Simulation summary

Calculations on LiScS2 in R-3m with optB88-vdW yield a theoretical band gap of 1.5 eV.

Experimentally, PbS (Fm-3m) has a volume of 26.15 Å³/atom (diffraction). Calculations on galena (PbS) in Fm-3m with r²SCAN yield a volume of 27 Å³/atom.

With PBEsol, we obtain for In3PSb2 in Imm2 a bulk modulus of 49 GPa.

With GFN1-xTB (tight binding), we obtain for SnSi3 in P-4m2 (+1.5% biaxial strain in the (001) plane) an energy relative to the unstrained cell of 3.239 meV/atom and a mean in-plane stress, positive in tension of 1.463 GPa.